Calculated properties

crystal & space group & system & functional & result & experiment \\
\hline
BiTlPo2 & Fd-3m & - & HSE06 & calculated bandgap energy 0.4 eV & - \\
Rb3LaO6 & P-62m & - & HSE06 & average volume per atom 23 Å3/atom & - \\
Ag2SiTe3 & Imm2 & - & r2SCAN+rVV10 & ΔH_f 0.0 eV atom⁻¹ & - \\
K3NaLi2B2O6 & C2 & - & PBE & net spin moment 0.0 Bohr magnetons per atom & - \\
Mo2FeB & Cmcm & - & PBE & net spin moment 0.0 Bohr magnetons per atom & - \\
lithium tetrafluoroaurate & C2/c & - & G0W0 from r2SCAN (with r2SCAN's spin-orbit coupling added) & calculated direct QP gap (G₀W₀+SOC) 6.29 eV; smallest vertical gap minus band gap by single-shot GW including spin-orbit effects 0.01 eV & - \\
mercuric sulfate & I-4 & - & r2SCANh & calculated bandgap energy 3.0 eV & HgSO4 (Pmn21): band gap = 4.13 eV (298 K, UV-Vis-NIR transmittance) \\
KHf3Te6 & R-3 & no spin & r2SCAN+rVV10 & D_calc 6.21 g/cm³; energy of cohesion 4.64 eV atom⁻¹; electronic density of states at the Fermi level N(E_F) 0.347 per eV per atom & - \\
Cu2Mo3Nb7Ti6 & P4mm & compare: mixture & LDA against the same mixture & LDA energy relative to the mixture of competing phases 29 meV atom⁻¹ & - \\
BaMg5P4 & P21/m & - & r2SCAN+rVV10 & calculated direct gap E_g^dir 1.55 eV & - \\
Ti2U & R3m & - & r2SCAN+D4 & average volume per atom 18 Å3/atom & - \\
La2SbI2 & R-3m & - & r2SCAN+D3 & D_calc 5.52 g/cm³; energy relative to the most stable decomposition products -49 meV atom⁻¹; electronic density of states at the Fermi level N(E_F) 0.37 per eV per atom & - \\
PtAg2Br6 & R-3 & - & rev-vdW-DF2 & net spin moment 0.0 Bohr magnetons per atom & - \\
Na5InO4 & P-42m & - & r2SCAN & calculated bandgap energy 2.0 eV & - \\
Ga2Mn6ScGe4 & P6/mmm & - & PBE & average volume per atom 14 Å3/atom & - \\
ZrTiAl4 & P63mc & - & r2SCAN & ΔH_f -0.5 eV atom⁻¹ & - \\
VFe2NiO6 & Pc & - & r2SCAN & ΔH_f -1.9 eV atom⁻¹ & - \\
Ta3Ni3BP2 & P-6 & - & r2SCAN & D_calc 11.94 g/cm³; energy of cohesion 6.35 eV atom⁻¹; electronic density of states at the Fermi level N(E_F) 0.571 per eV per atom & - \\
InAgCs2As2 & Pmma & - & r2SCAN+rVV10 & D_calc 5.21 g/cm³; energy relative to the most stable decomposition products 78 meV atom⁻¹; energy of cohesion 2.70 eV atom⁻¹; electronic density of states at the Fermi level N(E_F) 0.06 per eV per atom & - \\
TiYGe & P4/nmm & - & r2SCAN & largest site-resolved magnetic moment 0.75 Bohr magnetons; net magnetization 0.09 T; absolute spin polarisation at the Fermi level 35 %; magnetic energy difference ΔE = E_other − E_FM (lowest-energy other order) 38 meV per magnetic atom & - \\
BiTlMg & P-62m & - & r2SCAN+rVV10 & D_calc 8.29 g/cm³; energy relative to the most stable decomposition products 83 meV atom⁻¹; energy of cohesion 2.35 eV atom⁻¹; electronic density of states at the Fermi level N(E_F) 0.33 per eV per atom & - \\
ZnTl2SiSe4 & I-42m & - & HSEsol & ΔH_f -0.6 eV atom⁻¹ & - \\
CoBeCl4 & I-4 & u: 6.8, double counting: following, kelvin: 600 & PBEsol+DMFT at 600 K with U = 6.8 eV & magnetic-ion share of the DMFT DOS at the gap edge where that share is smaller (0 if gapless or if a wide band sets the gap) 85 % & - \\
CdRb2SiTe4 & I-42m & - & HSE06 & calculated bandgap energy 1.9 eV & - \\